First-principles data

According to DFT-LDA, CuAu-ordered InGaP2 (space group P-4m2) has a mean atomic volume of 22.0 Å3/atom.

At the PW91 level, Zr2V (space group P-6m2) shows a mean atomic volume of 20.0 Å3/atom.

According to PET-OMAD-S (machine-learned potential), Hf2ZrGeO8 (space group Cm) has a mean atomic volume of 10.8 Å3/atom.

At the GGA-PBEsol level, monoclinic LuLa4Sc3Si4 (space group C2/m) shows a mean atomic volume of 24.7 Å3/atom.

Experimentally, unstrained MnS2 (Pa-3) has a volume of 18.76 Å³/atom (diffraction). According to GGA-PBEsol, orthorhombic MnS2 (space group Pnnm) (-1.5% uniaxial strain along [100]) has a mean atomic volume of 13.4 Å3/atom.

Experimentally, MnNi2Sb (Fm-3m) has a volume of 13.50 Å³/atom (diffraction). According to rSCAN, Heusler MnNi2Sb (space group Fm-3m) has a mean atomic volume of 13.6 Å3/atom.

At the DFT-LDA level, inverse Heusler Mn2CoGe shows a mean atomic volume of 11.0 Å3/atom.

Measurements on unstrained WSi2 (I4/mmm) find a volume of 13.48 Å³/atom (diffraction). At the DFT-LDA level, tetragonal WSi2 (space group I4/mmm) (-3.6% biaxial strain in the (001) plane) shows a mean atomic volume of 12.4 Å3/atom.

At the EAM (force field) level, tetragonal PtCu3Al4 (space group P4/mmm) (-1.5% biaxial strain in the (001) plane) (remark: doubtful: it relaxed to a cell whose proportions differ from the given one's by over 8%) shows a mean atomic volume of 14.5 Å3/atom.

At the PET-OMat-S (machine-learned potential) level, cubic TiMoRuAu (space group F-43m) (at 2 GPa) shows a mean atomic volume of 15.8 Å3/atom.

According to r²SCAN, tetragonal Li2BaTa2O7 (space group I4/mmm) (-0.75% uniaxial strain along [110]) has a mean atomic volume of 12.0 Å3/atom.

As measured, unstrained LuBa2Cu3O6 (P4/mmm) has a volume of 14.55 Å³/atom (diffraction). According to GGA-PBEsol, tetragonal LuBa2Cu3O6 (space group P4/mmm) (+1% biaxial strain in the (110) plane) has a mean atomic volume of 14.4 Å3/atom.